Calculated properties

When hafnium tin niobium oxide (Hf2SnNbO8) (No. 35) is calculated with GGA-PBEsol, the volume is 12.4 Å³ per atom. When MgBe2ZnSeS3 (No. 8) is calculated with r²SCAN, the density is 3.205 g/cm³, the mean distance to the nearest neighbour is 2.223 Å, the lattice constant a is 7.352 Å, the lattice constant b is 7.403 Å, the lattice constant c is 5.385 Å and the β of the conventional cell is 90.28 °. We ran r²SCAN on ferroelectric lithium metaniobate (No. 161) (+1% biaxial strain in the (0001) plane) (remark: without LO-TO splitting) and found that its highest zone-center phonon frequency is 885 cm⁻¹. When unstrained LiNbO3 (R-3) is measured, the highest zone-centre phonon is 738 cm⁻¹ (powder, Raman scattering). When zirconium zinc germanide (Zr2Zn3Ge) (No. 25) is calculated with GGA-PBEsol, the density of states within about 0.2 eV of the Fermi level is 0.419 states/eV per atom.